First-principles data

[r2SCAN] NbO2 (space group C2) (remark: metallic, and in good metals electrons carry most of the heat): bulk over shear modulus = 2.25, longitudinal sound speed = 6.65 km/s, transverse sound speed = 3.51 km/s, mean sound speed = 3.93 km/s, Debye temperature = 499 K, minimum lattice thermal conductivity = 1.4 W/(m K) [experimental value: NbO2 (I41/a): Debye temperature = 597 K (from elastic constants, from low-temperature ultrasonic elastic constants); NbO2 (tetragonal, I41/a): longitudinal speed of sound = 7.877 km/s (298 K, Hill average from single-crystal constants, ultrasonic pulse), transverse speed of sound = 4.041 km/s (296 K, Hill average from single-crystal constants, ultrasonic pulse)]
[r2SCAN+rVV10] K2RbCs3As2 (space group P3m1): mean electron effective mass = 0.21 electron masses
[r2SCAN] Cr2GaTlO8 (space group P-3m1): volume = 16 Å³ per atom
[r2SCAN+rVV10] C16H6F10N2 (space group P-1): volume = 10 Å³ per atom [experimental value: volume = 11.07 Å³/atom (153 K, diffraction)]